compound & symmetry & theory & volume [Å³/atom] & lab value \\
\hline
O$_4$Sn$_2$Ti & P4$_2$/mbc, #135 & HSEsol & 14.9 & - \\
Ca$_3$CrN$_3$ & Cmcm, #63 & r2SCAN meta-GGA & 15.4 & volume 15.72 Å³/atom (diffraction) \\
Se$_5$Ta & Cmcm, #63 & rev-vdW-DF2 & 24.7 & - \\
Cu$_2$O$_7$Sr$_4$ & P2$_1$/c, #14 & r²SCAN+U+rVV10 & 13.7 & - \\
Cd$_2$Ga$_2$O$_5$ & R3m, #160 & r2SCAN meta-GGA & 12.5 & - \\
F$_6$InNi & P$\bar{1}$, #2 & r2SCAN meta-GGA & 12.3 & - \\
HgPb$_2$Sb$_2$ & R$\bar{3}$m, #166 & vdW-DF3-opt2 & 30.5 & - \\
AgAl$_4$InTe$_8$ & C2, #5 & r2SCAN meta-GGA & 32.7 & - \\
calcium metagermanate perovskite & Pnma, #62 & r2SCAN meta-GGA & 10.4 & volume 10.32 Å³/atom (diffraction) \\
arsenic(V) sulfide & P2$_1$/c, #14 & r2SCAN meta-GGA & 28.4 & - \\
Au$_2$In$_5$Mg$_4$ & P2/m, #10 & r2SCAN meta-GGA & 21.7 & - \\
Ba$_6$O$_8$Zr & Fm$\bar{3}$m, #225 & r2SCAN meta-GGA & 20.9 & - \\